Simulation summary

Formula	Space group	Case	Method	Result	lab value
rutile chromium dioxide	P42/mnm	-1.6% biaxial strain in the (110) plane	PET-OMat-S (machine-learned potential)	volume 9.7 Å³ per atom	unstrained CrO2 (P42/mnm): volume 9.50 Å³/atom (diffraction)
Ge3 Na1 Rh1	I4mm	-	PET-OMat-S (machine-learned potential)	shear modulus (Hill average) 14.02 GPa; Young's modulus (Hill average) 39.43 GPa; elastic constant C11 78.14 GPa; elastic constant C12 56.85 GPa; elastic constant C13 69.39 GPa; elastic constant C33 109.3 GPa	-